First-principles data

Formula	Space group	System	Method	Remark	Result	observed
In2BN3	Cmc21	-	PET-OMat-S+D3(BJ) (machine-learned potential)	-	bulk modulus B0 180 GPa	-
CdZnGa4O8	No. 216	-	TPSS	-	enthalpy of formation -1.76 eV per atom	-
PdReSe2Te2	No. 6	-	AM05	doubtful: it includes the strain energy of another functional's geometry	enthalpy of formation -0.03 eV per atom	-
HfWO5	No. 6	+2.4% [001] uniaxial strain, lateral dimensions fixed	r²SCAN	-	mean distance to the closest neighbouring atom 1.893 Å; shortest bond length from Hf to its first coordination sphere 1.964 Å; maximum first-shell bond length around hafnium 2.190 Å	-
wurtzite AlSb	P63mc	-	PET-OMat-S (machine-learned potential)	-	bulk modulus B0 47 GPa	AlSb (F-43m): bulk modulus 58.2 GPa
MgMnOS	No. 8	ε_[100] = +1.2%, uniaxial	GGA-PBE	-	volume per atom 14.1 Å³ per atom	-
Pb2TaTiO6	No. 225	-	GGA-PBEsol	-	electronic DOS g(EF) 0.275 states/eV per atom	-
Ga6PAs5	No. 156	using the Al6PAs5 cell parameters	GGA-PBEsol	-	average electron effective mass 0.03 m₀	-